Calculated properties

formula; symmetry; system; theory; remark; cell volume per atom [Å3/atom]; measured
YGe2; P21/m; -; r2SCAN+SOC; -; 21.5; -
VWGe; P-62m; -; DFT-PBEsol; -; 14.5; -
Sc₆O; P-31m; -3% uniaxial strain parallel to [0001]; SevenNet-l3i5 (machine-learned potential); -; 20.0; -
kesterite-type copper zinc tin sulphide; -; +2.4% (001) biaxial strain; vdW-DF3-opt1; -; 20.0; unstrained Cu2ZnSnS4 (I-4): volume = 20.02 Å³/atom (293 K, diffraction)
Ta₃S₂; I4/mmm; -; HSE06+D3(BJ); doubtful: this method may have relaxed the cell to another structure than the given one; 15.3; Ta3S2 (Aem2): volume = 18.05 Å³/atom (diffraction)
La3FeSb; P4mm; -; SCAN; -; 28.3; -
RhMo; P-6m2; -; DFT-PBEsol; -; 14.3; -
LiZrIrSi; F-43m; -; MS2; -; 14.6; -